First-principles data

orthorhombic Zr$_3$WRu$_2$Si$_3$ (#38) | MACE-MPA-0 (machine-learned potential) | mean atomic volume 16.3 Å3/atom
trigonal Se (P3121), +2% uniaxial strain along [11-20] | PBE+D3(BJ) (remark: doubtful: it relaxed to a cell whose proportions differ from the given one's by over 8%) | computed band gap 0.52 eV; vs experiment: unstrained Se (P3121): band gap = 1.86 eV
monoclinic W$_6$C$_5$ (#12), under uniaxial strain of +1% in the [100] direction | SevenNet-0 (machine-learned potential) | mean atomic volume 11.2 Å3/atom
trigonal Au$_2$In$_6$Pb (#164) | PBEsol | density of states N(E) averaged over approximately E$_F$ ± 0.4 eV 0.366 states/eV per atom
tetragonal Ca$_2$Ni$_6$P$_5$ (#139), under 4 GPa pressure | PBEsol | relative change in volume ΔV/V$_0$ -2.568 %
hexagonal AlN (aluminum nitride) (#194) | LDA | mean atomic volume 8.2 Å3/atom; vs experiment: AlN (P63mc): volume = 10.43 Å³/atom (diffraction)
CaZrMn2Co2 (Imm2), +1% biaxial strain in the (001) plane | SevenNet-l3i5 (machine-learned potential) | mean atomic volume 14.9 Å3/atom
zinc-blende tungsten mononitride | PBEsol | density of states N(E) averaged over approximately E$_F$ ± 0.2 eV 0.920 states/eV per atom | Fermi-surface average of v$_F$ 4.829 10⁵ m/s | total-energy difference E − E_P63mc 474.1 meV atom⁻¹
GeSi5N8 (Pm), -3% biaxial strain in the (010) plane | MS2 | directional harmonic mean hole mass ⟨1/m$_h$*⟩⁻¹ 1.003 m₀
SnS (tin monosulfide), 2D sheet, +1.6% uniaxial strain along the shortest lattice vector | HSE06 (remark: doubtful: the k-points may have missed a band edge, or a crossing of bands) | electron affinity χ 2.94 eV
orthorhombic MnCoNi$_2$ (#47), (001)-plane biaxial strain: -1.6% | PBEsol (remark: not the ground state) | (001) out-of-plane strain 0.873 %
hexagonal ordered In$_{0.5}$Ga$_{0.5}$S (#186) | PET-OMAD-S+D3(BJ) (machine-learned potential) | lowest zone-center optical phonon frequency (negative if imaginary) 25.29 cm^-1
monoclinic NaP$_2$BiSe$_6$ (#4) | HSE06@PBE (remark: doubtful: the k-points may have missed a band edge, or a crossing of bands) | computed lowest direct band-gap energy E$_{dir}$ 2.596 eV
orthorhombic ordered Zr$_{0.25}$Ti$_{0.75}$N (#65), under uniaxial strain of +1% in the [100] direction | CHGNet 0.3.0 (machine-learned potential) | mean atomic volume 10.4 Å3/atom
Sr2SnTiO6 (Pmm2), on the lattice of Ba2SnTiO6 | r2SCAN | average nearest-neighbor distance 2.120 Å | average distance from the Sr site to its 12 nearest neighbors 2.888 Å
tetragonal LaIrGe (#109) | r2SCAN+SOC | heat of formation -0.93 eV per atom
body-centered cubic molybdenum, under 2 GPa pressure | r2SCAN | mean atomic volume 15.6 Å3/atom; vs experiment: Mo (Im-3m) at ambient pressure: volume = 15.58 Å³/atom (diffraction)
trigonal ZrWN$_2$ (#164) | PET-OMat-S (machine-learned potential) (remark: without LO-TO splitting) | highest-frequency Γ mode without LO–TO splitting 756 cm^-1
tetragonal ThNi$_2$Ge$_2$ (#139), (001) in-plane biaxial strain of +1.5%, no out-of-plane cell relaxation | SevenNet-l3i5 (machine-learned potential) | lowest zone-center optical phonon frequency (negative if imaginary) -58.80 cm^-1
monoclinic ordered In$_{0.5}$Al$_{0.5}$N (#8), under uniaxial strain of -1.5% in the [010] direction | PBEsol | strain energy E$_s$ 2.065 meV atom⁻¹ | uniaxial stress (tension positive) -3.367 GPa
rhombohedral NiAg (#166) | SevenNet-l3i5 (machine-learned potential) (remark: without LO-TO splitting) | highest-frequency Γ mode without LO–TO splitting 228 cm^-1
orthorhombic GdNiSn (#62) | PBE+U | maximum spin magnetic moment on a single atom 6.920 Bohr magnetons
tetragonal Sr$_3$Ru$_2$O$_7$ (bilayer strontium ruthenate) (#139) | PBEsol | mean atomic volume 12.9 Å3/atom; vs experiment: volume = 12.96 Å³/atom (diffraction)
tetragonal Ca$_2$FeMoBi$_4$ (#115), under 6 GPa pressure | MS2 | density of states N(E) averaged over approximately E$_F$ ± 0.2 eV 0.477 states/eV per atom | DOS spin polarization near E$_F$ -6.61 % | maximum spin magnetic moment on a single atom 2.474 Bohr magnetons
rhombohedral Pb$_3$CoIrO$_6$ (#167) | PBE+U | maximum spin magnetic moment on a single atom 2.640 Bohr magnetons
α-quartz silica (#154) | SevenNet-0 (machine-learned potential) | mean atomic volume 13.4 Å3/atom; vs experiment: volume = 12.62 Å³/atom (diffraction)
LiNbO3-type magnesium metasilicate | PBE | bulk modulus B$_0$ 214 GPa; vs experiment: MgSiO3 (enstatite, orthorhombic pyroxene): bulk modulus = 107.8 GPa (298 K, adiabatic, isotropic average)
Co3Ni2Ge2Si3 (Cmmm) | PBE+D3(BJ) | density of states N(E) averaged over approximately E$_F$ ± 0.2 eV 0.564 states/eV per atom | DOS spin polarization near E$_F$ -16.36 % | maximum spin magnetic moment on a single atom 0.528 Bohr magnetons
orthorhombic Zr$_3$GeO$_8$ (#38) | SevenNet-l3i5 (machine-learned potential) | heat of formation -2.78 eV per atom
orthorhombic Mg$_6$SeTe$_5$ (#65), (001)-plane biaxial strain: +0.8% | r2SCAN | lattice parameter a 5.919 Å | cell parameter along the b axis 17.79 Å | unit-cell edge length c 5.845 Å | mass density 4.656 g/cm^3 | average nearest-neighbor distance 2.869 Å | shortest center-to-vertex distance in the Te coordination polyhedron 2.923 Å
trigonal ScIn$_4$GaN$_6$ (#156) | SevenNet-0 (machine-learned potential) | lowest zone-center optical phonon frequency (negative if imaginary) 48.42 cm^-1
orthorhombic Ru$_4$Rh$_2$CoIrAl$_8$ (#65) | PBEsol | computed band gap 0.00 eV